Calculated properties

Calculations on elpasolite cesium silver antimony chloride with SevenNet-0 (machine-learned potential) yield an E_form of -1.4 eV atom⁻¹.

Calculations on Ta₅N₆ (space group P6₃/mcm) (+3% biaxial strain in the (10-10) plane) with GGA-PBEsol yield a DOS within ~0.4 eV of E_F of 0.283 states/eV per atom, a strain-induced change in total energy of 35.91 meV atom⁻¹ and an average in-plane stress (tensile positive) of 17.16 GPa.

With rev-vdW-DF2, we obtain for awaruite (Ni₃Fe) (+1% biaxial strain in the (001) plane) a total magnetic moment per atom of 1.2 μB/atom. Experiment gives unstrained Fe0.25Ni0.75 (Pm-3m) a saturation moment per atom of 1.22 μB (single crystal, 300 K, atomically ordered, volume magnetization).

Calculations on PdSeS (space group Pca2₁) (-1.5% biaxial strain in the (010) plane) with rev-vdW-DF2 (remark: doubtful) yield a strain-induced change in total energy of 3.408 meV atom⁻¹.

With PET-MAD-S 1.6 (machine-learned potential), we obtain for Au2CdSnTe4 (space group I-42m) (at 1 GPa) a volume of 33 Å³/atom.

Calculations on α-lithium aluminum oxide (space group R3̄m) (-1% biaxial strain in the (0001) plane) with GGA-PBEsol yield a volume of 8 Å³/atom. Measurements on unstrained LiAlO2 (P41212) find a volume of 10.43 Å³/atom (345 K, diffraction).

Calculations on ordered In₁.₅Al₀.₅O₃ (space group R3) (+1.5% uniaxial strain along [1-100]) with GGA-PBEsol (remark: doubtful) yield a hole effective mass (harmonic mean over directions) of 2.201 m_e.

Calculations on Pb₂ZrHfO₆ (space group P4mm) with LDA yield a theoretical VBM–CBM gap of 2.1 eV.